Simulation summary

NaLiTaNbO6 in R3 by RPBE (remark: doubtful: it includes the strain energy of another functional's geometry) -> E_f -2.4 eV atom⁻¹
hcp Ag in P63/mmc, +0.75% biaxial strain in the (0001) plane by EAM (force field) -> mean atomic volume 17 A^3/atom; vs observed: unstrained Ag (P63/mmc): volume 17.81 Å³/atom (diffraction)
W7Co6B8 in P6/m by PBE -> maximum local spin moment 0.000 μ_B
Co3Ni4Cu3 in P3m1, +2% biaxial strain in the (0001) plane by r2SCAN -> density of states within about 0.2 eV of the Fermi energy 0.777 states/eV per atom, maximum local spin moment 2.031 μ_B, strain energy per atom 11.69 meV atom⁻¹, ⟨σ_∥⟩ (tension positive) 7.963 GPa
In8P3As2Sb3 in Pm, -3% (100) biaxial strain by SevenNet-0 (machine-learned potential) -> mean atomic volume 30 A^3/atom
rhombohedral WS2, at a pressure of 0.5 GPa by rev-vdW-DF2 -> unit cell dimension a 3.169 angstrom, unit cell dimension c 18.38 angstrom, volumetric mass density 7.730 g/cm^3, mean nearest-neighbour (NN) spacing 2.415 angstrom, shortest interatomic distance involving W 2.415 angstrom; vs observed: WS2 (3R, R3m) at ambient pressure: a = 3.158, c = 18.49 Å, density 7.73 g/cm³
CdI2-type MgI2 in P-3m1 by PBE+D3 (remark: doubtful) -> theoretical min. direct gap 3.697 eV
Mo2RuCo in P3m1 by LAK -> density of states within about 0.2 eV of the Fermi energy 0.778 states/eV per atom, average Fermi velocity 4.140 10⁵ m/s, spin polarisation of the electronic states near the Fermi level -14.43 %, maximum local spin moment 1.804 μ_B
Nb2O5 in Pmmn by r2SCAN -> mean atomic volume 14 A^3/atom; vs observed: Nb2O5 (C2/c): volume 11.91 Å³/atom (diffraction)
HfMoN2 in P-6 by rSCAN -> density of states within about 0.4 eV of the Fermi energy 0.179 states/eV per atom
Zr2Ti2Hf3Si5 in C2 by r2SCAN -> average distance from the Hf site to its 14 nearest neighbors 3.052 angstrom
Pb2MnCuO4 in P4/mmm by PET-OMat-S (machine-learned potential) -> mean atomic volume 15 A^3/atom
GaAlSb2 in P3m1 by LDA (remark: without LO-TO splitting) -> ω_max(Γ) 324 cm-1
cubic perovskite TlCaF3 by PBEsol -> frequency of the lowest Γ-point optical mode (negative values denote imaginary frequencies) -58.55 cm-1
LaNbO4 in P-4m2 by r2SCAN+D3(BJ)-ATM -> E_f -3.1 eV atom⁻¹
Sr2ZrSnO6 in I4/m, -1% (110) biaxial strain by PBE -> theoretical energy band gap 3.7 eV